| compound | space group | system | experiment | theory | remark | electron work function [eV] |
|---|---|---|---|---|---|---|
| TaP (110) surface | I41md, No. 109 | 4.7 Å film | - | GGA-PBEsol | - | 4.7 |
| Ni2ScLuSb2 (11-20) surface | R3m, No. 160 | 6.5 Å film | - | r2SCAN meta-GGA | - | 3.9 |
| AlAg (11-20) surface | R-3m, No. 166 | 13.3 Å film | - | GGA-PBE | - | 4.3 |
| SnGe | Pmm2 | (100) surface, 15.3 Å film, hydrogen-capped | - | GGA-PBEsol | - | 4.3 |
| MnMo (010) surface | Cmmm, No. 65 | 8.5 Å film | - | WC | doubtful | 4.3 |
| PtTiSi2 (100) surface | Pmn21, No. 31 | 5.4 Å film | - | GGA-PBE | - | 4.4 |
| MoGeSi (110) surface | I4mm, No. 107 | 6.9 Å film | - | GGA-PBEsol | - | 4.3 |
| δ′-NbN (10-10) surface | - | 5.1 Å film | NbN (phase not stated): work function 3.92 eV | GGA-PBE | - | 3.5 |
| MoP2 (100) surface | Cmc21, No. 36 | 9.4 Å film | - | GGA-PBEsol | - | 4.4 |
| MnP-type IrSi | Pnma | (100) surface, 11.1 Å film | IrSi (Pnma): work function 5.08 eV (photoemission in UHV) | GGA-PBEsol | - | 5.0 |
| CrB | - | film with its surfaces parallel to the (001) planes, about 9 Å thick, with W for the outermost Cr | - | GGA-PBEsol | - | 4.5 |
| PdSe2 (001) surface | Pa-3, No. 205 | 15.8 Å film | PdSe2 (puckered pentagonal layered, Pbca): work function 4.88 eV (film, 20 layers, Kelvin probe force microscopy) | DFT-LDA | - | 5.1 |
| ordered Ta0.5Nb0.5C (110) surface | P4/mmm, No. 123 | 8.9 Å film | - | GGA-PBEsol | - | 3.7 |
| NbP (110) surface | I41md, No. 109 | 8.2 Å film | - | GGA-PBE | - | 4.0 |
| WCs2Cl6 | - | film with its surfaces parallel to the (110) planes, about 7 Å thick, with Br for the outermost Cl | - | r2SCAN meta-GGA | - | 4.3 |
| TiSSe | P3m1, No. 156 | isolated sheet, 4 layers | - | DFT-LDA | doubtful | 5.7 |
| Al2Ni (001) surface | Immm, No. 71 | 4.0 Å film | - | GGA-PBE | - | 4.1 |
| MoTe2 | - | Bi_Mo center in a sheet, 8.33% Bi | - | DFT-LDA | - | 4.8 |
| RhAsI | P3m1 | sheet, 2 layers | - | DFT-LDA | doubtful | 4.8 |
| CuCoAl2 (110) surface | P4/mmm, No. 123 | 6.0 Å film | - | DFT-LDA | - | 4.9 |
| Y3Ru | Pnma | (010) surface, 9.1 Å film | - | r2SCAN meta-GGA | - | 2.7 |
| HfCd | - | (110) film, about 9 Å thick ({100} on the underlying cubic axes), with Li for the outermost Cd | - | r2SCAN meta-GGA | - | 3.5 |
| NbSSe | P-3m1 | sheet, 3 layers | - | PBE+D3(BJ) | doubtful | 5.9 |
| ZnTi2Si (110) surface | Pmmm, No. 47 | 9.0 Å film | - | GGA-PBEsol | - | 4.3 |
| PdPtSbBi (11-20) surface | P3m1, No. 156 | 4.2 Å film | - | GGA-PBEsol | - | 3.9 |
| TiH2 | - | film with its surfaces parallel to the (101) planes, about 8 Å thick, with F for the outermost H | - | WC | - | 4.3 |
| NbO2 (001) surface | C2/m, No. 12 | 6.3 Å film | - | GGA-PBEsol | - | 2.5 |
| ThRu2Ge2 | I4/mmm | (100) surface, 6.4 Å film | - | r2SCAN meta-GGA | - | 4.1 |
| Al3Ag (010) surface | C2/m, No. 12 | 7.4 Å film | - | PBE+D3(BJ) | - | 4.2 |
| SrCo2As2 | I4/mmm | (101) surface, 3.7 Å film | - | optB88-vdW | - | 4.3 |
| NiPtGeSi (100) surface | Pmn21, No. 31 | 8.7 Å film | - | GGA-PBEsol | - | 4.9 |
| TaWN2 | P-6m2 | (11-20) surface, 5.8 Å film | - | r²SCAN+SOC | - | 4.6 |